DFT results

Within r2SCAN, a (110)-oriented PbAg surface (space group Pm3̄m) (thickness t = 7.8 Å) is found to have a work function Φ of 4.1 eV. A hafnium-for-niobium substitution in N-phase sodium niobium oxide (1 out of 6) was studied in PBEsol (remark: doubtful), where its total magnetization of the cell equals 0.485 Bohr magnetons and its largest local magnetic moment (spin contribution) equals 0.069 Bohr magnetons. a (110)-oriented strontium dicarbide-I surface (thickness t = 8.7 Å) was studied in PBEsol (remark: doubtful: it includes the strain energy of another functional's geometry), where its surface energy γ equals 0.4 J m⁻². Within HSE06, a (112̄0)-oriented Zn₂SSe surface (space group R3m) (thickness t = 7.9 Å) is found to have an electron affinity of 3.4 eV. A neutral vacancy on the germanium sublattice in GeSi₂C₂Sn (space group P3m1) (24-atom simulation cell) was studied in PBEsol, where its DOS within ~0.4 eV of E_F equals 0.193 states/eV per atom. a (001)-oriented rock-salt yttrium mononitride surface (space group Fm3̄m) (thickness t = 7.4 Å) was studied in PW91, where its electron affinity equals 2.8 eV. The (11-20) surface of InAlPAs (space group P3m1) (4.1 Å film) was studied in PBE, where its mean nearest-neighbour distance equals 2.413 angstrom, its slab thickness d between the centres of the outermost atoms equals 2.889 angstrom and its smallest interatomic separation equals 2.320 angstrom. Within r2SCAN+D4, the (0001) surface of rhombohedral Bi (space group R-3m) (3.9 Å film) is found to have an ionization energy of 4.8 eV. Within LDA, a (001)-oriented Nb₂Ta₃ surface (space group C2/m) (thickness t = 15.4 Å) is found to have a mean nearest-neighbour distance of 2.732 angstrom, a slab thickness d between the centres of the outermost atoms of 13.97 angstrom and a smallest interatomic separation of 2.626 angstrom. Within PBE+D3(BJ), a sheet of AlGa3Se2S2 (remark: doubtful) is found to have an ionization energy of 5.7 eV. a (112̄0)-oriented ZnHgTe₂ surface (space group R3m) (thickness t = 6.7 Å) was studied in HSEsol, where its electron affinity equals 3.8 eV. A (110) film of PbS (about 8 Å thick, with Zn for the outermost Pb) was studied in LDA, where its ionization energy equals 5.8 eV. Within HSEsol, a sulfur-for-phosphorus substitution (site 1 of 4) in Al₅P₄As (space group R3m) (1 out of 12) is found to have a theoretical width of the largest electronic gap close to E_F of 1.786 eV and a theoretical energy of the lowest unoccupied state relative to the highest occupied state of 0.000 eV. Within PBE, Ti2PBr (space group P-6m2) (remark: doubtful) is found to have a DOS within ~0.2 eV of E_F of 0.353 states/eV per atom. NiFeAs₄ (space group R3̄m) was studied in RPBE, where its DOS within ~0.2 eV of E_F equals 0.573 states/eV per atom. MnSO4 (space group Cmcm) was studied in PBE, where its unit-cell parameter a equals 5.325 angstrom, its cell parameter along the b axis equals 8.177 angstrom, its c equals 6.924 angstrom, its density equals 3.327 g/cm³, its mean nearest-neighbour distance equals 1.590 angstrom and its average distance from Mn to its 6 nearest neighbors equals 2.216 angstrom. In experiments on MnSO4 (Cmcm), a = 5.267, b = 8.046, c = 6.848 Å (diffraction, on the paper's own axes) and the density is 3.47 g/cm³ (α, X-ray density, from lattice constants).